{"compound": "Y₅Al₂O₂", "space_group": "No. 74", "method": "r2SCAN meta-GGA", "formation energy from the elements [eV per atom]": -1.6}
{"compound": "Sr₂Ti₆O₁₁N₂", "space_group": "No. 12", "method": "r2SCANh", "formation energy from the elements [eV per atom]": -3.1}
{"compound": "Sc₃MgRu₂", "space_group": "No. 123", "method": "r2SCAN meta-GGA", "formation energy from the elements [eV per atom]": -0.5}
{"compound": "YInSe3", "space_group": "Pnma", "method": "r2SCAN+rVV10", "formation energy from the elements [eV per atom]": -1.4}
{"compound": "YCo₂B₂C", "space_group": "No. 139", "method": "r2SCAN meta-GGA", "formation energy from the elements [eV per atom]": -0.4}
{"compound": "Mg₂Cd₃Se₅", "space_group": "No. 36", "method": "r2SCAN+rVV10", "formation energy from the elements [eV per atom]": -1.0}
{"compound": "2H-tin disulfide", "space_group": "No. 164", "method": "r2SCAN+rVV10", "formation energy from the elements [eV per atom]": -0.5, "experiment": "formation enthalpy = -150 kJ/mol (298 K, thermochemical tables)"}
{"compound": "CuIn₂AsTe₂", "space_group": "No. 8", "method": "r2SCAN+rVV10", "formation energy from the elements [eV per atom]": -0.3}
{"compound": "LiPaPd₆", "space_group": "No. 123", "method": "r2SCAN meta-GGA", "formation energy from the elements [eV per atom]": -0.7}
{"compound": "AcHgTl", "space_group": "P63mc", "method": "DFT (PBEsol)", "formation energy from the elements [eV per atom]": -0.5}
{"compound": "Rb₃Ga₂As₂", "space_group": "No. 166", "method": "vdW-DF-cx", "formation energy from the elements [eV per atom]": -0.2}
{"compound": "Th₂Ge₃Sb", "space_group": "No. 38", "method": "r2SCAN meta-GGA", "formation energy from the elements [eV per atom]": -0.7}
{"compound": "Ba₃ZnO₄", "space_group": "No. 167", "method": "r2SCAN meta-GGA", "formation energy from the elements [eV per atom]": -2.5}
{"compound": "Li₂CaBr₄", "space_group": "No. 65", "method": "r2SCAN meta-GGA", "formation energy from the elements [eV per atom]": -2.0}
{"compound": "La2GdO3", "space_group": "P-3m1", "method": "r2SCAN meta-GGA", "formation energy from the elements [eV per atom]": -3.0}
{"compound": "RbLuZnSe₃", "space_group": "No. 63", "method": "r2SCANh", "formation energy from the elements [eV per atom]": -1.6}